In3GaSe2S2 (space group R3m), Te substituting for Se (next to 3 In), 1 in 8 / revPBE+D3(BJ) (remark: doubtful: it includes the strain energy of another functional's geometry) / energy of substitution 0.69 eV
Cs2CdSe2O6 (space group R-3m) / PBE0@PBE / calculated maximum gap around the Fermi energy 6.127 eV / calculated HOMO-LUMO gap 6.127 eV
ε-InSe (space group P-6m2), sheet, 3 layers / DFT-LDA / electron affinity χ 5.07 eV [experiment: InSe (layered, R3m): electron affinity 4.45 eV (few layers)]
Al1 Ga1 In2 N6 Sc2 (space group Cm) / RPBE (remark: doubtful: it includes the strain energy of another functional's geometry) / ΔE_mix vs. Cm In₂Ga₃AlN₆ and Cm In₂Sc₃AlN₆ 4.121 meV atom⁻¹
Al1 La1 Te3 (space group I4̄m2), substitutional Ba on the La site, 1 out of 5 / PBEsol+D3(BJ) (remark: doubtful: it includes the strain energy of another functional's geometry) / energy of substitution 0.55 eV
Cl1 Cu3 S3 Te1 (space group Cm), neutral Cu-site vacancy (site 1 of 2), referenced to the elemental phases, 32 atoms per supercell, biaxial ε_∥ = +0.5% in (112̄0) / PET-MAD-S 1.6 (machine-learned potential) / defect formation enthalpy ΔH_f 0.53 eV
titanium nitride (TiN), neutral N-site vacancy, N-rich case, periodic cell with 32 atoms / PET-OMat-S (machine-learned potential) / defect formation enthalpy ΔH_f 2.72 eV
C1 In2 N1 (space group R3̄m), (112̄0) facet, 5.0-Å-thick slab / PET-OMAD-S (machine-learned potential) / surface energy per unit area 1.33 J/m^2
PbTiCl6 (space group R3), sheet, 1 layer / HSE03 / calculated minimum vertical band gap 2.886 eV
N2 Ta1 Zr1 (space group C2/m), (010) facet, 6.1-Å-thick slab / GGA-PBEsol / near-Fermi-level density of states (DOS, window half-width ≈ 0.2 eV) 0.498 states/eV per atom
Ga1 In2 O6 Sc1 (space group R3) / MACE-MPA-0 (machine-learned potential) / average volume per atom 12.1 Å³ per atom
C2 Hf3 N4 W3 (space group P321) / PET-OMAD-S (machine-learned potential) / compression modulus 289 GPa
Ni3 Pt1 (space group C2/c), (001) facet, 7.3-Å-thick slab / GGA-PBE / total magnetic moment per atom 0.64 μ_B/atom
Cd1 Pb4 Te5 (space group I4/m) / r²SCAN (remark: doubtful: the gap is so narrow that the bands may be inverted) / reciprocal of the direction-averaged inverse hole effective mass 0.215 m_e
B1 Ba2 Cl17 Zr6 (space group I4/m), substitutional Se on the Cl site (site 4 of 4), 1 out of 17 / GGA-PBE (remark: doubtful) / calculated maximum gap around the Fermi energy 0.516 eV
C1 Mo1 W1 (space group Pnc2) / r²SCAN / near-Fermi-level density of states (DOS, window half-width ≈ 0.4 eV) 0.504 states/eV per atom